Calculated properties

[GGA-PBEsol] orthorhombic manganese telluride MnTe [Cmc2_1, no. 36], (100) biaxial strain, ε = -1.2%: a-axis length = 4.441 angstrom, cell length b = 7.284 angstrom, unit-cell edge length c = 7.099 angstrom, theoretical density = 5.281 g/cm3, mean nearest-neighbor separation = 2.646 angstrom, minimum first-shell distance around Te = 2.646 angstrom [lab value: unstrained MnTe (hexagonal, P63/mmc): density 6 g/cm³ (298 K)]
[r2SCAN meta-GGA] orthorhombic Lu4Se3O4 [Amm2, no. 38]: harmonic average of the effective mass of holes over crystal directions = 0.158 m₀
[GGA-PBEsol] Lu3O4Br [P4/mmm]: ΔE_f = -3.20 eV atom⁻¹
[r2SCAN meta-GGA] Mg2CdZnO4 [Amm2]: theoretical density = 4.685 g/cm3, mean nearest-neighbor separation = 1.990 angstrom, a-axis length = 3.302 angstrom, cell length b = 6.666 angstrom, unit-cell edge length c = 9.353 angstrom, mean bond length between the O site and its 4 nearest neighbours = 2.032 angstrom
[BEEF-vdW] Al5P3Sb2 [I-4m2] (remark: without LO-TO splitting): top zone-centre optical mode = 418 cm⁻¹
[r2SCAN+D3(BJ)] rhombohedral strontium indium tin oxide SrIn2SnO6 [R3, no. 146] (remark: doubtful: it includes the strain energy of another functional's geometry): ΔE_f = -2.14 eV atom⁻¹
[MACE-MPA-0 (machine-learned potential)] ScZrNi2 [P4/mmm]: ΔE_f = -0.43 eV atom⁻¹
[HSE06 hybrid DFT] Ca4TaNbN6 [C2]: volume = 12.9 Å3/atom
[WC] rhombohedral potassium lithium thallium antimonide KLiTlSb [R3m, no. 160]: ΔE_f = -0.37 eV atom⁻¹
[PBE0-1/3] monoclinic ordered Hg0.5Mg0.5Se [Cm, no. 8], under 4 GPa: calculated direct gap E_g,dir = 2.839 eV
[r2SCAN meta-GGA] scheelite-type BaWO4: a-axis length = 5.644 angstrom, unit-cell edge length c = 12.68 angstrom, theoretical density = 6.332 g/cm3, mean nearest-neighbor separation = 1.944 angstrom, mean Ba–neighbor distance (8 nearest neighbors) = 2.768 angstrom [lab value: a = 5.64, c = 12.689 Å (tetragonal), density 6.4 g/cm³ (tetragonal)]
[r2SCAN meta-GGA] tetragonal Mo-Rh-Al compound MoRh2Al [I4/mmm, no. 139] (remark: doubtful): ΔE_f = -0.47 eV atom⁻¹
[HSE06 hybrid DFT] orthorhombic Zn4SSe2Te [Pmm2, no. 25], +3.6% shear, axes [100] and [010]: calculated band-gap energy = 1.98 eV
[HSE06 hybrid DFT] hexagonal chromium carbide CrC2 [P6/mmm, no. 191], lattice parameters set to CrB2 values: softest optical mode frequency at q = 0 (negative if unstable) = -1065 cm⁻¹
[HSE03] Be2SnGeP2As2 [C2]: bulk modulus K = 78 GPa
[r2SCAN+rVV10] hexagonal Zr-Pb compound Zr3Pb [P6_3/mmc, no. 194]: volume = 22.6 Å3/atom
[SevenNet-l3i5+D3(BJ) (machine-learned potential)] cyclohexasulfur (S), under 0.5 GPa (remark: doubtful: it relaxed to a cell whose proportions differ from the given one's by over 8%; without LO-TO splitting): top zone-centre optical mode = 487 cm⁻¹ [lab value: S (R-3) at ambient pressure: highest zone-centre phonon 471 cm⁻¹ (183 K, Raman)]
[TASK] tetragonal Ba2MgO2I2 [I4/mmm, no. 139]: electron effective mass = 0.54 m₀
[MACE-MPA-0 (machine-learned potential)] Pt4PdAu [P2/m]: volume = 16.0 Å3/atom
[HSE06 hybrid DFT] tetragonal ruthenium hafnium germanide Ru2HfGe2 [I4/mmm, no. 139]: ΔE_f = -0.55 eV atom⁻¹
[SevenNet-0 (machine-learned potential)] rhombohedral titanium molybdenum carbide TiMoC2 [R3m, no. 160]: volume = 10.5 Å3/atom
[GGA-PBEsol] AuAgBi4 [P4/mmm] (remark: without LO-TO splitting): top zone-centre optical mode = 106 cm⁻¹
[DFT-LDA] tetragonal Sc-Ru-Ir compound Sc3Ru2Ir [P4/mmm, no. 123]: ΔE_f = -0.72 eV atom⁻¹
[PET-OMat-S (machine-learned potential)] La2CuSiAl6 [P4mm]: ΔE_f = -0.44 eV atom⁻¹
[r2SCAN meta-GGA] orthorhombic silver tantalum sulfide AgTaS3 [Cmcm, no. 63]: a-axis length = 3.388 angstrom, cell length b = 14.13 angstrom, unit-cell edge length c = 7.780 angstrom, theoretical density = 6.865 g/cm3, mean nearest-neighbor separation = 2.492 angstrom [lab value: a = 3.376, b = 14.061, c = 7.749 Å (diffraction, on the paper's own axes); AgTaS3 (phase not stated): density 6.82 g/cm³ (orthorhombic, layered)]
[DFT-LDA] rhombohedral Te [R-3, no. 148] (remark: doubtful: it relaxed to a cell whose proportions differ from the given one's by over 8%; without LO-TO splitting): top zone-centre optical mode = 124 cm⁻¹ [lab value: Te (trigonal, P3121): highest zone-centre phonon 140 cm⁻¹ (300 K, Raman scattering)]
[GGA-PBEsol] tetragonal yttrium scandium indium nitride Y2ScInN4 [P4/mmm, no. 123], (001) biaxial strain, ε = -1.5%: softest optical mode frequency at q = 0 (negative if unstable) = -219.3 cm⁻¹
[r2SCAN meta-GGA] orthorhombic Ru-Pt compound RuPt3 [Pmmm, no. 47]: theoretical density = 19.17 g/cm3, mean nearest-neighbor separation = 2.710 angstrom, a-axis length = 2.760 angstrom, cell length b = 3.892 angstrom, unit-cell edge length c = 5.534 angstrom, mean bond length between the Pt site and its 12 nearest neighbours = 2.765 angstrom
[HSE06 hybrid DFT] Mg2CdZnS4 [R3m]: a-axis length = 3.999 angstrom, unit-cell edge length c = 39.29 angstrom, theoretical density = 3.246 g/cm3, mean nearest-neighbor separation = 2.426 angstrom
[GW (G0W0@HSE06)] monoclinic Rb4HCl2Br [P2/m, no. 10], -1% [100] uniaxial strain: calculated direct gap E_g,dir = 6.536 eV
[HSE06 hybrid DFT] trigonal VWSi2C4 [P3m1, no. 156]: calculated band-gap energy = 0.00 eV
[GGA-PBEsol] wurtzite AlN [P63mc], +3.38% shear strain between [0001] and [11-20]: calculated band-gap energy = 4.06 eV [lab value: unstrained AlN (2H wurtzite, P63mc): band gap 6.3 eV (direct)]